* Mo3B (Cmcm, orthorhombic): PET-OMat-S (machine-learned potential) Hill shear modulus 106.8 GPa, Hill-averaged Young's modulus 282.3 GPa, ν (Hill average) 0.322, longitudinal sound speed in the polycrystalline material 6.585 km s⁻¹, polycrystalline transverse sound velocity 3.377 km s⁻¹, Debye temperature ΘD from the average sound velocity 476.0 K
* GaAlAsP (Pm, monoclinic), ε_[010] = -4.5%, uniaxial: optB88-vdW me* 0.31 m₀
* cubic RbCaF3: HSEsol calculated Eg 8.55 eV; vs expt.: band gap 10.9 eV
* InSbAl2N4 (Pm, monoclinic): PBEsol D_calc 5.336 g/cm^3, average distance from each atom to its closest neighbor 1.960 Å, cell parameter a 5.554 Å, lattice parameter b 3.306 Å, lattice parameter c 5.912 Å, β (conventional cell) 96.55 °
* Ge2N2O (Cmc21, orthorhombic), under biaxial strain of +3% in the (001) plane: mBJ calculated minimum direct band gap 3.552 eV
* PbF2 (Fm-3m, cubic): PBE wavenumber of the lowest-lying optical phonon at the Brillouin zone centre (negative if imaginary) 95.14 cm-1, ε∞ (isotropic average) 3.284, long-wavelength index of refraction (isotropic average) 1.812, Δn (ne − no) 0.000; vs expt.: electronic permittivity 2.9 (fluorite, approximate value), refractive index 1.7611 (at 632.8 nm, 293 K, prism refractometer)
* rock-salt LiCl (Fm-3m), -1% biaxial strain in the (001) plane: GW (G0W0 from PBE) calculated minimum direct band gap 9.137 eV; vs expt.: unstrained LiCl (NaCl structure, Fm-3m): band gap 9.5 eV (approximate value)
* VW2N3 (R32, rhombohedral), under biaxial strain of -2.4% in the (0001) plane: PET-OMat-S (machine-learned potential) E_strain 26.26 meV atom⁻¹, average in-plane normal stress (+ tensile, − compressive) -18.56 GPa
* Pb2ZrTiO6 (P4/mmm, tetragonal): HSE06 calculated minimum direct band gap 3.314 eV
* Sc2InGaN4 (P21/m, monoclinic), (001)-plane biaxial strain: -2.4%, cell clamped out of plane: PBEsol calculated Eg 1.29 eV
* HfZr2O6 (C2, monoclinic): revPBE wavenumber of the lowest-lying optical phonon at the Brillouin zone centre (negative if imaginary) 19.06 cm-1
* ZrNbC2 (P4/mmm, tetragonal): PET-OMAD-S (machine-learned potential) B0 248 GPa
* Ti6AlSiC4 (P-6m2, hexagonal), (0001)-plane biaxial strain: +3%, cell clamped out of plane: r2SCAN E_strain 29.40 meV atom⁻¹, average in-plane normal stress (+ tensile, − compressive) 12.14 GPa
* L10 PtPd: PET-OMAD-S (machine-learned potential) elastic stiffness c44 71.60 GPa
* Nb4AlC3 (P63/mmc), -2.25% biaxial strain in the (11-20) plane: PBE mean atomic volume 12.6 Å^3/atom
* InGa3N4 (Pm-3m): SevenNet-0 (machine-learned potential) mean atomic volume 10.9 Å^3/atom